Simulation summary

We ran PET-OMat-S+D3(BJ) (machine-learned potential) on hafnium disulfide (HfS2) (#166) (at 0.5 GPa) and found that its mean atomic volume is 21.7 Å³/atom.
We ran Hartree-Fock on SrCa2I6 (#189) (remark: doubtful: it relaxed to a cell whose proportions differ from the given one's by over 8%) and found that its mean atomic volume is 43.7 Å³/atom.
We ran HSE06 on NiPd2CoFe2 (#99) and found that its calculated band gap is 0.00 eV.
We ran HSE06 on LiK2Sb (#216) and found that its ρ is 2.810 g/cm3, its mean NN distance is 3.411 Å, its cell length a is 7.878 Å and its K-site bond length averaged over the 8 nearest neighbours is 3.411 Å.
When PbSn2S2I2 (#12) is calculated with PBEsol, the mean atomic volume is 33.2 Å³/atom.
When pyrite iron disulfide (at 15 GPa) is calculated with r2SCAN (remark: without LO-TO splitting), the highest Γ-point phonon frequency is 495 cm^-1. Experimentally, FeS2 (pyrite, cubic, Pa-3) at ambient pressure has a highest zone-centre phonon of 430 cm⁻¹ (single crystal, 300 K, micro-Raman).
When ordered SrAs0.25P2.75 (#1) is calculated with PBEsol, the directionally averaged hole effective mass (harmonic mean) is 0.667 m_0, the shear modulus (VRH average) is 19.31 GPa, the Young's modulus E in the Hill approximation is 50.05 GPa, the Voigt-Reuss-Hill Poisson ratio ν_VRH is 0.296 and the aggregate compressional wave velocity VP is 4.361 km s⁻¹.
When HgCaBaSb2 (#36) is calculated with SevenNet-0 (machine-learned potential), the formation energy from the elements is -0.85 eV per atom.
We ran r2SCAN on Bi2CuAgS2Te2 (#5) and found that its me* is 0.49 m_0.
We ran PBEsol on In2Cu4La (#139) and found that its mean atomic volume is 17.3 Å³/atom.
We ran PET-OMat-S (machine-learned potential) on rhombohedral lithium niobate (#161) (-1% biaxial strain in the (0001) plane) and found that its elastic strain energy is 1.335 meV per atom and its mean in-plane normal stress in the tension-positive convention is -2.020 GPa.
We ran r2SCAN on GaV (#65) and found that its mean density of states in a window of roughly ±0.2 eV centred on EF is 0.685 states/eV per atom, its average electron speed at the Fermi level is 4.150 10⁵ m/s, its shear modulus (VRH average) is 74.10 GPa, its Young's modulus E in the Hill approximation is 193.1 GPa, its Voigt-Reuss-Hill Poisson ratio ν_VRH is 0.303 and its aggregate compressional wave velocity VP is 5.992 km s⁻¹.
When VMo3Cu4Al4 (I4mm) is calculated with MN15-L, the calculated band gap is 0.00 eV.
When Cu2ZnCl4 (P-42m) is calculated with OFR2, the formation energy from the elements is -0.80 eV per atom.
We ran rVV10 on BiIn5S2Se2Te5 (#8) and found that its mean atomic volume is 30.8 Å³/atom.
When Sr2BaAs2 (#164) is calculated with GLLB-SC, the calculated band gap is 3.15 eV.